DFT results

| formula | symmetry | case | method | remark | result | experiment |
|---|---|---|---|---|---|---|
| trigonal Ga2PSb | P3m1 | on the lattice of In2PSb | r2SCAN+D4 | - | density of states within about 0.2 eV of the Fermi level 0.059 states/eV per atom | - |
| InGaS2 | - | freestanding sheet, -2% biaxial strain in its plane | PBEsol | doubtful | ionization energy 6.11 eV | - |
| rhombohedral CdS | R3m | - | PBE | - | volume 26.1 Å³/atom | CdS (F-43m): volume = 24.81 Å³/atom (diffraction) |
| rhombohedral ZnGeN2 | R3m | at 3 GPa | PBEsol | - | lowest optical phonon at the zone centre (negative if imaginary) 117.0 cm⁻¹ | - |
| Nb | - | - | GFN1-xTB (tight binding) | - | volume 19.1 Å³/atom | volume = 18.56 Å³/atom (diffraction) |
| MoAg | Cmmm | -1.6% biaxial strain in the (001) plane | PBEsol | - | longest distance from Ag to its first shell of neighbours 2.937 Å; strain normal to the (001) plane 1.609 % | - |
| trigonal PbGe2SnTe5 | P3m1 | at 0.5 GPa | rev-vdW-DF2 | doubtful | lattice constant c 17.10 Å; longest distance from Te to its first shell of neighbours 3.123 Å | - |
| tetragonal Ba2TiSnO6 | P4mm | +1.5% uniaxial strain along [110] | PBEsol | - | energy relative to the unstrained cell 2.014 meV/atom; uniaxial stress, positive in tension 3.295 GPa | - |
| orthorhombic NbWTi2O8 | Immm | +1.5% uniaxial strain along [100] | vdW-DF-cx | - | density of states within about 0.4 eV of the Fermi level 0.544 states/eV per atom; energy relative to the unstrained cell 2.208 meV/atom; uniaxial stress, positive in tension 3.865 GPa | - |
| hexagonal YAgO2 | P6_3/mmc | - | r²SCAN | - | lowest optical phonon at the zone centre (negative if imaginary) 29.69 cm⁻¹; mean electronic relative permittivity 4.599; long-wavelength refractive index (mean over directions) 2.145; birefringence (extraordinary less ordinary index) -0.059 | - |
| BaReO3 | Pm-3m | +1.5% biaxial strain in the (111) plane | PBE+SOC | - | density of states within about 0.2 eV of the Fermi level 0.607 states/eV per atom | - |
| trigonal HfTiSe4 | P-3m1 | +3% uniaxial strain along [11-20] | LDA | - | calculated band gap 0.00 eV | - |
| rhombohedral CoRu3Si8 | R-3m | - | LDA | - | density of states within about 0.4 eV of the Fermi level 0.426 states/eV per atom | - |
| La2PbZrO6 | R-3 | - | PBEsol | - | hole mass (harmonic mean over directions) 0.909 m_e | - |
| ZnHgSeTe | Pmm2 | +1% biaxial strain in the (100) plane | SevenNet-0 (machine-learned potential) | without LO-TO splitting | highest zone-center phonon frequency 157 cm-1 | - |
| cubic Cs2HgSe | Fm-3m | on the lattice of Cs2HgTe | PBEsol | - | bulk modulus 8 GPa | - |